DFT results

In experiments on MnWO4 (P2/c), the bulk modulus is 131 GPa (single crystal, high-pressure single-crystal diffraction of Macavei and Schulz). With vdW-DF2, we obtain for MnWO4 [P2/c] a bulk modulus of 114 GPa.

Calculations on arcanite (K2SO4) with r2SCAN+D3 yield a bulk modulus of 38 GPa.

Calculations on CsMnBr3 [P6_3/mmc] with PBE+U yield a bulk modulus of 11 GPa.

In experiments on CuMnO2 (C2/m), the bulk modulus is 116 GPa (monoclinic distorted delafossite, powder, synchrotron XRD in diamond anvil cell). Calculations on CuMnO2 [C2/m] with HSEsol, Reuss's bound, as under hydrostatic pressure yield a bulk modulus of 118 GPa.

In the lab, LaRu4P12 (Im-3) shows a bulk modulus of 172 GPa (powder, high-pressure synchrotron XRD). Calculations on LaRu4P12 [Im-3] with r2SCAN, Reuss's bound at 300 K yield a bulk modulus of 167 GPa.

Measurements on AlO(OH) (Pmn21) find a bulk modulus of 152 GPa (powder, static compression). With RPBE, Reuss's bound, as under hydrostatic pressure, we obtain for AlO(OH) [Pmn2_1] a bulk modulus of 115 GPa.

In experiments on Li2O (Fm-3m), the bulk modulus is 82 GPa (300 K, from elastic constants by inelastic neutron scattering). With r2SCAN+D3, we obtain for Li2O [Fm-3m] a bulk modulus of 92 GPa.

When HoVO4 (I41/amd) is measured, the bulk modulus is 143 GPa (powder, high-pressure X-ray diffraction in argon). With r2SCAN+rVV10, we obtain for HoVO4 [I4_1/amd] a bulk modulus of 153 GPa.

Experimentally, CaO (Fm-3m) has a bulk modulus of 112.5 GPa (rock salt, single crystal, 298 K, adiabatic, ultrasonic pulse). With LDA, we obtain for rock-salt CaO [Fm-3m] a bulk modulus of 129 GPa.

When ZrMo2 (Fd-3m) is measured, the bulk modulus is 200.4 GPa (C15, sample with 5% Mo second phase, 0.7% porosity, ultrasonic velocities). With HSE06+D3, we obtain for ZrMo2 Laves phase a bulk modulus of 224 GPa.

Calculations on K2Zn(CN)4 [Fd-3m] with vdW-DF3-opt2 yield a bulk modulus of 20 GPa.

As measured, RbF (Fm-3m) has a bulk modulus of 26.2 GPa (rocksalt, 293 K). Calculations on rock-salt RbF [Fm-3m] with PBEsol, Reuss's bound at 300 K, on the crystal relaxed again in that yield a bulk modulus of 25 GPa.